DFT results

PBEsol predicts that CsCl-type CdLa (remark: without LO-TO splitting) has a highest Γ-point phonon frequency of 103 cm-1.
r2SCAN gives scheelite strontium tungsten oxide (space group I41/a) (at 8 GPa) (remark: without LO-TO splitting) a highest Γ-point phonon frequency of 954 cm-1. In experiments on SrWO4 (I41/a) at ambient pressure, the highest zone-centre phonon is 921 cm⁻¹ (room-temperature Raman scattering).
MACE-MPA-0 (machine-learned potential) gives Be2TiGeO6 (space group R3) (remark: without LO-TO splitting) a highest Γ-point phonon frequency of 710 cm-1.
MACE-MPA-0 (machine-learned potential) predicts that HfWCAl (space group R3m) (remark: without LO-TO splitting) has a highest Γ-point phonon frequency of 499 cm-1.
PET-OMat-S (machine-learned potential) predicts that LaReZn2 (space group P4/mmm) (remark: without LO-TO splitting) has a highest Γ-point phonon frequency of 249 cm-1.
EAM (force field) predicts that Zr3Ag (space group Pm-3m) (-1% biaxial strain in the (001) plane) (remark: without LO-TO splitting) has a highest Γ-point phonon frequency of 201 cm-1.
GFN1-xTB (tight binding) gives ordered Ge0.125Si0.875 (space group P-43m) (-2% uniaxial strain along [111]) (remark: without LO-TO splitting) a highest Γ-point phonon frequency of 454 cm-1.
LDA gives trigonal tellurium (remark: without LO-TO splitting) a highest Γ-point phonon frequency of 126 cm-1. As measured, it has a highest zone-centre phonon of 140 cm⁻¹ (trigonal, 300 K, Raman scattering).
PBEsol gives ordered Sn0.5Ge0.5O2 (space group I41md) (+3% biaxial strain in the (001) plane) (remark: without LO-TO splitting) a highest Γ-point phonon frequency of 745 cm-1.
MACE-MPA-0 (machine-learned potential) predicts that TaNb2PO10 (space group Pm) (remark: without LO-TO splitting) has a highest Γ-point phonon frequency of 1241 cm-1.
PBE predicts that BaAg2Se2 (space group I4/mmm) (+1% biaxial strain in the (001) plane) (remark: without LO-TO splitting) has a highest Γ-point phonon frequency of 152 cm-1.
PBE predicts that GeHf5N8 (space group Pm) (remark: without LO-TO splitting) has a highest Γ-point phonon frequency of 852 cm-1.
rSCAN gives rocksalt aluminium arsenide (space group Fm-3m) (remark: without LO-TO splitting) a highest Γ-point phonon frequency of 173 cm-1. In experiments on AlAs (zinc blende, F-43m), the highest zone-centre phonon is 363 cm⁻¹ (Raman).
PET-OMat-S (machine-learned potential) gives HfAl2 (space group Fd-3m) (remark: without LO-TO splitting) a highest Γ-point phonon frequency of 493 cm-1.
Stillinger-Weber (force field) gives wurtzite mercury(II) sulfide (-1.2% uniaxial strain along [11-20]) (remark: without LO-TO splitting) a highest Γ-point phonon frequency of 351 cm-1. Experimentally, unstrained HgS (P3121) has a highest zone-centre phonon of 342 cm⁻¹ (Raman and infrared spectroscopy).
rigid-ion Morse (force field) gives ordered Mg0.5Zn0.5O (space group R3m) (-0.75% biaxial strain in the (10-10) plane) (remark: without LO-TO splitting) a highest Γ-point phonon frequency of 653 cm-1.
PBEsol predicts that zinc-blende SiGe (space group F-43m) (remark: without LO-TO splitting) has a highest Γ-point phonon frequency of 406 cm-1. In experiments on Si0.5Ge0.5 (diamond-type random alloy, Fd-3m), the highest zone-centre phonon is 490 cm⁻¹ (film, 300 K, Raman scattering).
PBEsol predicts that TiAl2 (space group Cmmm) (-3.6% biaxial strain in the (001) plane) (remark: without LO-TO splitting) has a highest Γ-point phonon frequency of 391 cm-1.
PBEsol gives lead hafnium oxide (space group Pm-3m) (on the lattice of PbRuO3) (remark: without LO-TO splitting) a highest Γ-point phonon frequency of 778 cm-1.
EAM (force field) gives WCo3 (space group Pm-3m) (remark: without LO-TO splitting) a highest Γ-point phonon frequency of 291 cm-1.
PET-OMAD-S (machine-learned potential) predicts that WC-type molybdenum monocarbide (+1.5% shear strain between [1-100] and [11-20]) (remark: without LO-TO splitting) has a highest Γ-point phonon frequency of 592 cm-1.
MACE-MPA-0 (machine-learned potential) predicts that ordered ZnSe0.5Te0.5 (space group P3m1) (remark: without LO-TO splitting) has a highest Γ-point phonon frequency of 190 cm-1.
r2SCAN predicts that a sheet of ordered In0.75Ga0.25Se0.75S0.25 (-0.75% biaxial strain in its plane) (remark: without LO-TO splitting) has a highest Γ-point phonon frequency of 303 cm-1.
PBEsol gives rock-salt PbSe (space group Fm-3m) (remark: without LO-TO splitting) a highest Γ-point phonon frequency of 49 cm-1. Experimentally, it has a zone-centre TO phonon of 5.4 meV (far-infrared reflection).
rev-vdW-DF2 gives chromium thiobromide (space group Pmmn) (remark: without LO-TO splitting) a highest Γ-point phonon frequency of 353 cm-1. Measurements on it find a highest zone-centre phonon of 367.5 cm⁻¹ (orthorhombic layered, single crystal, Raman scattering).
PET-OMAD-S (machine-learned potential) gives rocksalt lanthanum monoarsenide (+1% uniaxial strain along [111], other dimensions held) (remark: without LO-TO splitting) a highest Γ-point phonon frequency of 110 cm-1.
PBEsol predicts that rutile germanium(IV) oxide (-1% uniaxial strain along [001]) (remark: without LO-TO splitting) has a highest Γ-point phonon frequency of 820 cm-1. When unstrained GeO2 (rutile, P42/mnm) is measured, the highest zone-centre phonon is 870 cm⁻¹ (single crystal, nonpolarized backscattering Raman).
MACE-MPA-0 (machine-learned potential) predicts that BaPbZr2O6 (space group Cmmm) (remark: without LO-TO splitting) has a highest Γ-point phonon frequency of 714 cm-1.
SevenNet-0 (machine-learned potential) gives SnHfSi2S8 (space group Pmmm) (remark: without LO-TO splitting) a highest Γ-point phonon frequency of 437 cm-1.
PBE gives lithium niobite (LiNbO2) (remark: without LO-TO splitting) a highest Γ-point phonon frequency of 686 cm-1.
PET-OMat-S (machine-learned potential) gives SrCoSO2 (space group P4/mmm) (remark: without LO-TO splitting) a highest Γ-point phonon frequency of 326 cm-1.
r2SCAN predicts that ordered Ge1.5Si1.5N4 (space group P-6) (remark: without LO-TO splitting) has a highest Γ-point phonon frequency of 1003 cm-1.